Simulation summary

* orthorhombic Mo2Ni3Ga2B2 (space group Cmmm): DFT (PBE) V/N 12 Å3/atom
* cubic MgHf3H8 (space group Pm-3m): r2SCAN meta-GGA V/N 9 Å3/atom
* Ti3PdO (space group Pm-3m): DFT (PBE) V/N 14 Å3/atom
* orthorhombic Ga2SeS2 (space group Imm2): DFT (PBE) V/N 24 Å3/atom
* antifluorite K2ReBr6: HSE06+D3 V/N 30 Å3/atom; vs experiment: volume = 31.65 Å³/atom (diffraction)
* monoclinic Ca5Ni2B4N6 (space group C2): DFT (PBE) V/N 13 Å3/atom
* trigonal Sr2SeCl2 (space group P-3m1): r2SCAN+rVV10 V/N 29 Å3/atom
* monoclinic Co2O(SO4) (space group C2/m): r2SCAN meta-GGA V/N 11 Å3/atom
* Cs4Sc5S10 (space group C2/m): r2SCAN meta-GGA V/N 27 Å3/atom
* orthorhombic NaMnP (space group Pnma): r2SCAN+rVV10 V/N 18 Å3/atom
* CsCu2F6 (space group I41/amd): r2SCAN meta-GGA V/N 15 Å3/atom
* YbAuSn (space group P-62m): DFT (PBE) V/N 24 Å3/atom; vs experiment: YbAuSn (Imm2): volume = 23.23 Å³/atom (diffraction)